DFT results

| compound | space group | case | method | remark | result | lab value |
|---|---|---|---|---|---|---|
| C2H3AgClN | P21/m | at 1.5 GPa | rVV10 | - | lowest zone-center optical phonon frequency (negative if imaginary) 29.96 cm-1 | - |
| orthorhombic CoAu2CuSn2 | Immm, orthorhombic | uniaxially strained by +1.5% along [100] | DFT (r2SCAN) | not the ground state; doubtful | cell volume per atom 18.0 Å³ per atom | - |
| M'-type lutetium orthotantalate | - | - | DFT (r2SCAN) | - | cell volume per atom 11.9 Å³ per atom | volume 11.92 Å³/atom (diffraction) |
| rhombohedral K2BaSnI6 | R3, rhombohedral | - | DFT (r2SCAN) | - | formation enthalpy -1.58 eV per atom | - |
| rhombohedral ordered In0.2Ga0.8P0.4As0.6 | R3m, rhombohedral | - | r²SCAN+rVV10 | - | CBM effective mass 0.07 m₀ | - |
| monoclinic WNbRuCu | P2/m, monoclinic | - | DFT (r2SCAN) | - | cell volume per atom 14.7 Å³ per atom | - |
| L12 FePt3 | Pm-3m, cubic | - | DFT (r2SCAN) | not the ground state | DOS near E_F (about ±0.2 eV) 0.718 states/eV per atom; Fermi velocity averaged over the Fermi surface 4.292 10⁵ m/s; DOS spin polarization near E_F -24.31 %; highest spin moment of any atom 3.575 Bohr magnetons | ordered moment 3.3 μB (Cu3Au type, for Fe, atomically ordered, neutron diffraction) |
| tetragonal TiRu4 | I4/m, tetragonal | - | DFT (r2SCAN) | - | out-of-plane (c-axis) ρλ product 5.782 10⁻¹⁶ Ω m² | - |
| Ta2WMoP4 | Amm2 | - | DFT (r2SCAN) | - | λ_ep 0.227; mean free path l_e of conduction electrons at 300 K 10.45 nm | - |
| monoclinic Cu2SiS3 | - | uniaxially strained by +2.4% along [001] | PBE0 | - | calculated E_g 3.02 eV | unstrained Cu2SiS3 (Cc): band gap 2.56 eV (powder) |
| tetragonal NbMoN | P4/nmm, tetragonal | +2% biaxial (001) strain at constant perpendicular cell length | hybrid DFT (HSE06) | - | DOS near E_F (about ±0.2 eV) 0.281 states/eV per atom; energy relative to the unstrained structure 23.14 meV atom⁻¹; direction-averaged in-plane stress σ_ip (positive for tension) 14.60 GPa | - |
| RbKBaSrBr6 | R3 | - | DFT (r2SCAN) | - | formation enthalpy -2.36 eV per atom | - |
| AgAuS | P21/m | -1% biaxial strain in the (100) plane | rVV10 | - | cell volume per atom 23.1 Å³ per atom | - |
| rhombohedral ordered CdS0.25Se0.25Te0.5 | R3m, rhombohedral | - | hybrid DFT (HSE06) | - | lowest zone-center optical phonon frequency (negative if imaginary) 25.85 cm-1 | - |
| orthorhombic PtPdAgGa | Cmm2, orthorhombic | - | DFT (PBEsol) | - | length of lattice vector a 4.081 angstrom; lattice constant b 4.101 angstrom; cell length c 7.151 angstrom; crystal density 13.30 g/cm3; mean nearest-neighbor separation 2.644 angstrom; average distance between Ga and its 12 nearest neighbours 2.688 angstrom | - |
| tetragonal SrIrGa3 | I4mm, tetragonal | - | hybrid DFT (HSE06) | without LO-TO splitting | maximum zone-center phonon frequency (no LO-TO splitting) 220 cm-1 | - |
| monoclinic MgIn2 | C2/c, monoclinic | - | DFT (PBEsol) | without LO-TO splitting | maximum zone-center phonon frequency (no LO-TO splitting) 183 cm-1 | - |
| MgTiAu2 | P63/mmc | - | r²SCAN+SOC | - | cell volume per atom 17.9 Å³ per atom | - |
| Ta2NbRuN4 | Pmm2 | - | r²SCAN+SOC | - | calculated E_g 0.00 eV | - |
| Ga4AlN2As3 | R3m | on the lattice of Ga4AlN2P3 | PET-MAD-S 1.6 (machine-learned potential) | - | lowest zone-center optical phonon frequency (negative if imaginary) 40.44 cm-1 | - |
| TeO2 | Fdd2 | -1% uniaxial strain along [010] | PET-MAD-S 1.6 (machine-learned potential) | - | cell volume per atom 15.8 Å³ per atom | unstrained TeO2 (P41212): volume 14.70 Å³/atom (diffraction) |
| Nb2Co | I4/mcm | - | DFT (r2SCAN) | without LO-TO splitting | maximum zone-center phonon frequency (no LO-TO splitting) 313 cm-1 | - |
| InGa2P3 | C2221 | on the lattice of InGa2As3 | DFT (PBEsol) | - | calculated direct gap E_g,dir 0.473 eV | - |
| monoclinic ordered Hf0.5Zr0.5SeTe | Cm, monoclinic | - | rVV10 | - | lowest zone-center optical phonon frequency (negative if imaginary) 48.85 cm-1 | - |
| hexagonal TiNbAlN | P-6m2, hexagonal | - | DFT (r2SCAN) | - | formation enthalpy -1.08 eV per atom | - |
| rhombohedral AlZn3 | R-3m, rhombohedral | +3% biaxial (0001) strain at constant perpendicular cell length | DFT (PBEsol) | - | calculated E_g 0.00 eV | - |
| trigonal PbRuTeO6 | P312, trigonal | -1% (0001) biaxial strain | HISS | - | highest spin moment of any atom 1.367 Bohr magnetons; energy relative to the unstrained structure 2.821 meV atom⁻¹; direction-averaged in-plane stress σ_ip (positive for tension) -3.221 GPa | - |
| monoclinic ordered Si0.5Ge1.5C3 | Cm, monoclinic | - | hybrid DFT (HSE06) | - | formation enthalpy 0.92 eV per atom | - |
| tetragonal YHfNi | P4/nmm, tetragonal | - | DFT (r2SCAN) | - | DOS near E_F (about ±0.2 eV) 0.939 states/eV per atom; orientationally averaged unscreened plasma frequency 3.255 eV; intraband plasma frequency ω_p (E ∥ ab) 3.343 eV; c-axis Drude plasma frequency 3.072 eV; direction-averaged ρλ 14.40 10⁻¹⁶ Ω m²; (ρλ)_ab 13.94 10⁻¹⁶ Ω m² | - |
| tetragonal MgO (magnesium monoxide) | P42/mnm, tetragonal | - | DFT (LDA) | - | static ε_r 5.5 | MgO (Fm-3m): static permittivity 9.7 (298 K) |
| orthorhombic Si2Te | Cmcm, orthorhombic | - | DFT (LDA) | without LO-TO splitting | maximum zone-center phonon frequency (no LO-TO splitting) 496 cm-1 | - |
| tetragonal Ag2Pt3Zn | P4/mmm, tetragonal | - | PET-OMat-S (machine-learned potential) | - | elastic constant C44 55.94 GPa; Poisson's ratio (Voigt–Reuss–Hill average) 0.375; longitudinal sound velocity v_l (polycrystalline) 3.761 km s⁻¹; polycrystalline transverse sound velocity 1.683 km s⁻¹; elastic Debye temperature θ_D 224.8 K | - |